A 2D sheet of monoclinic ZrSnS4 in P2/m, no. 10 (1 layer) was studied in PET-OMat-S+D3(BJ) (machine-learned potential), where its cleavage energy E_cl equals 0.36 J m-2. orthorhombic Co2Cu3 in Immm, no. 71 was studied in GGA-PBEsol, where its atomic volume equals 11.0 Å³ per atom. Experimentally, TaMoN (P4/nmm) has a volume of 12.34 Å³/atom (diffraction). Within GGA-PBEsol, tetragonal TaMoN in P4/nmm, no. 129 is found to have an atomic volume of 12.2 Å³ per atom. Within DFT-LDA, HfTaSe4 in P2/m is found to have a N(E) within ~0.2 eV of E_F of 0.358 states/eV per atom. A Ge-on-Al substitution (Ge_{Al}) (site 1 of 4) in monoclinic Al7PAs6 in Cm, no. 8 (1 in 14) was studied in PBE+D3, where its substitutional energy equals 1.65 eV. Within LAK, a Zr-on-Ti substitution (Zr_{Ti}) in cubic ordered Hf0.75Ti0.25N in Pm-3m, no. 221 (1 in 4) is found to have a N(E) within ~0.4 eV of E_F of 0.328 states/eV per atom. A 2D sheet of platinum diselenide (PtSe2) was studied in GGA-PBEsol, where its ionization potential equals 5.73 eV. 2Ha-tantalum diselenide was studied in GGA-PBE (remark: doubtful), where its N(E) within ~0.4 eV of E_F equals 0.646 states/eV per atom. Within PET-OMat-S (machine-learned potential), a P-on-Ge substitution (P_{Ge}) in trigonal Si2CGe in P3m1, no. 156 (1 in 9) is found to have a substitutional energy of -0.94 eV. a (010)-oriented monoclinic PtPdSi2 surface in P21/m, no. 11 (5.3 Å film) was studied in GGA-PBEsol, where its N(E) within ~0.2 eV of E_F equals 0.390 states/eV per atom. monoclinic InAlGa2O6 in Cm, no. 8 was studied in GGA-PBE, where its formation energy equals -2.01 eV/atom. Experiment gives K2MnS2 (Ibam) an ordered moment of 2.279 μB (orthorhombic K2MnS2 type, single crystal, for Mn, 4 K, single-crystal neutron diffraction). K2MnS2 in Ibam was studied in GGA-PBEsol, where its maximum spin magnetic moment on a single atom equals 4.155 Bohr magnetons. Within GGA-PBEsol, Sr substituting for La (next to 4 F and 3 N) in La2Y2N3F3 in Pm (25% Sr) (remark: doubtful) is found to have a total magnetic moment per cell of 0.114 Bohr magnetons and a maximum spin magnetic moment on a single atom of 0.029 Bohr magnetons. A thin film exposing the (10-10) face of TaNb2N3 (about 7 Å thick ({11-20} on the underlying hexagonal axes), with P for the outermost N) was studied in HSEsol, where its theoretical bandgap equals 0.00 eV. A Ta-on-W substitution (Ta_{W}) in orthorhombic ThWB4 in Cmmm, no. 65 (1 in 4) was studied in r²SCAN, where its unit cell dimension a equals 7.532 angstrom, its length of lattice vector b equals 9.675 angstrom, its c lattice constant equals 3.775 angstrom, its average distance from the dopant site to its 11 nearest neighbors equals 2.464 angstrom and its lattice volume change on a per-atom basis equals 0.824 %. Within GGA-PBEsol, monoclinic Li2AgCu2Cl5 in C2/m, no. 12 is found to have an orientationally averaged effective hole mass (harmonic average) of 2.564 m_0.